Calculated properties

Calculations on MgCd2ZnTe4 (space group Cm) (+2% biaxial strain in the (001) plane) with PET-OMAD-S (machine-learned potential) yield a volume of 33.0 Å³ per atom.
Calculations on ordered Mg0.5Zn0.5O (space group P3m1, trigonal) (P3m1 ordering, 33% unlike pairs) with PBE yield a lattice constant a of 3.298 Å, a lattice constant c of 15.64 Å, a density of 4.113 g/cm³ and a mean distance to the nearest neighbour of 1.996 Å.
Calculations on Ge1 Hf1 O4 (space group P-4m2, tetragonal) (at 5 gigapascals) with SevenNet-0 (machine-learned potential) yield a volume of 10.5 Å³ per atom. In the lab, Ge1 Hf1 O4 (I41/a) at ambient pressure shows a volume of 10.34 Å³/atom (diffraction).
Calculations on Al1 C2 Cu1 O6 (space group R-3, rhombohedral) (biaxially strained by -0.75% in the (0001) plane) with MACE-MPA-0 (machine-learned potential) yield a lowest optical phonon at the zone centre (negative if imaginary) of 91.32 cm⁻¹.